Computed values

* TiKO3 (P4mm, #99): r2SCAN DOS within ~0.2 eV of E_F 0.499 states/eV per atom
* ZnO, +0.5% uniaxial strain along [0001]: PBE (remark: without LO-TO splitting) maximum zone-center phonon frequency (no LO-TO splitting) 510 cm-1 [measured: ZnO (P63mc): highest zone-centre phonon = 552 cm⁻¹ (the silent B1 mode, at 10 K, by inelastic neutron scattering, on a single crystal)]
* Bi2SSeTe, sheet: HSE03 theoretical band gap E_g 1.67 eV
* InAlNAs (Pmm2): PBEsol DOS within ~0.2 eV of E_F 0.226 states/eV per atom, Fermi-surface average of v_F 7.284 10⁵ m/s
* PtCoB (Ima2, #46): r2SCAN (remark: doubtful: it includes the strain energy of another functional's geometry) heat of formation 0.04 eV per atom
* Hg4S3Te (Cm, #8): PET-MAD-S 1.6 (machine-learned potential) heat of formation -0.19 eV per atom
* GaMo2 (P63/mmc, #194): r2SCAN volume per atom 15.2 Å3/atom
* In8Se5S3 (P3m1, #156): PBE+D3(BJ) direction-averaged hole mass m_h (harmonic mean) 0.137 m_0, isotropic shear modulus μ (Hill approximation) 15.47 GPa, E_Hill 39.20 GPa, c11 66.89 GPa, c12 23.13 GPa
* TiNi4SiO8 (F-43m, #216), on the lattice of Ni4TiGeO8: HSE06 theoretical band gap E_g 4.19 eV
* IrPdSi2 (P21/m, #11): WC (remark: doubtful: it includes the strain energy of another functional's geometry) heat of formation -0.69 eV per atom
* 1T-HfSe2: PBE+D3(BJ) wavenumber of the lowest-lying optical phonon at the Brillouin zone centre (negative if imaginary) 97.86 cm-1
* zinc-blende SiGe, +1.6% biaxial strain in the (110) plane: GW (G0W0 from PBE) theoretical smallest valence-to-conduction band gap at the same k-point 2.118 eV
* AlY2BN4 (Cm, #8): PBE0@PBE theoretical band gap E_g 3.60 eV
* Pb4SSeTe2 (Pm): r2SCAN+rVV10 (remark: doubtful) electron effective mass 0.80 m_0
* Ti6BSnSi (P-6): PET-OMat-S (machine-learned potential) wavenumber of the lowest-lying optical phonon at the Brillouin zone centre (negative if imaginary) 124.2 cm-1
* HfB (Fm-3m, #225), on the lattice of HfC: r2SCAN (remark: doubtful) c44 71.93 GPa
* MoTiGe2 (P-6m2, #187), +2.4% biaxial strain in the (0001) plane: rSCAN DOS within ~0.2 eV of E_F 0.634 states/eV per atom, Fermi-surface average of v_F 3.749 10⁵ m/s
* TiCrAlC (P3m1), -3% uniaxial strain along [0001]: PBEsol DOS within ~0.4 eV of E_F 0.602 states/eV per atom, strain-induced change in total energy 9.566 meV per atom, stress along the uniaxial loading direction (positive for tension) -8.225 GPa
* Al2GaNP2 (I-4m2, #119): PET-OMAD-S (machine-learned potential) c44 72.65 GPa
* SC16 GaAs: LDA volume per atom 20.4 Å3/atom [measured: GaAs (F-43m): volume = 22.59 Å³/atom (diffraction)]
* ReSnS3Se (P3m1, #156): PBE magnetic moment 0.15 μ_B/atom
* NbLi3S4 (P-43m, #215), +2.25% biaxial strain in the (001) plane: r2SCAN strain-induced change in total energy 2.119 meV per atom, average in-plane stress (tensile positive) 0.673 GPa
* GeSiCSn (Pmm2, #25), at 4.5 GPa: rev-vdW-DF2 DOS within ~0.2 eV of E_F 0.263 states/eV per atom, Fermi-surface average of v_F 8.575 10⁵ m/s
* rock-salt ScS, -1% biaxial strain in the (001) plane: SCAN DOS within ~0.2 eV of E_F 0.500 states/eV per atom, Fermi-surface average of v_F 7.620 10⁵ m/s, strain-induced change in total energy 4.053 meV per atom, average in-plane stress (tensile positive) -2.700 GPa
* ZrHf3O8 (P-42m, #111): r2SCAN theoretical band gap E_g 5.01 eV
* Al2PAs (P-4m2): B3LYP theoretical band gap E_g 2.76 eV
* L10 PtPd: PET-OMat-S (machine-learned potential) bulk modulus K 204 GPa
* GeSiC2 (P-4m2), -1.5% biaxial strain in the (001) plane: HSE06@PBE theoretical smallest valence-to-conduction band gap at the same k-point 2.744 eV
* 2H-SnS2, +3% biaxial strain in the (0001) plane: PET-OMAD-S+D3(BJ) (machine-learned potential) volume per atom 21.4 Å3/atom
* Al3LiNi12 (P4/mmm, #123): PBEsol (remark: doubtful: it includes the strain energy of another functional's geometry) heat of formation -0.31 eV per atom
* In2NSb (P-4m2, #115): r2SCAN (remark: without LO-TO splitting) maximum zone-center phonon frequency (no LO-TO splitting) 391 cm-1
* Ca3AsSb (Pm-3m, #221), -2.4% uniaxial strain along [110]: PBEsol volume per atom 31.6 Å3/atom